Computed values

T-YNbO₄ was studied in r2SCAN+D3(BJ), where its computed largest spacing between adjacent energy levels near the Fermi level equals 4.360 eV and its computed highest occupied to lowest unoccupied eigenvalue gap equals 4.360 eV. In experiments on YNbO4 (monoclinic fergusonite, C2/c), the band gap is 4.56 eV (powder, 300 K, diffuse reflectance).
Within WC, Na₂LiBa₃SbBi₂ (Amm2) is found to have a mean atomic volume of 34.5 Å³/atom.
Na substituting for Lu in M'-LuTaO4 (P2/c) (1 in 4) was studied in vdW-DF2, where its total magnetization of the cell equals 2 μ_B and its maximum atom-resolved spin moment equals 0.449 μ_B.
Within r2SCAN+rVV10, IrSi (100) (P2₁/c) (4.2 Å film) is found to have a work function of 5.30 eV. Experiment gives IrSi (Pnma) a work function of 5.08 eV (photoemission in UHV).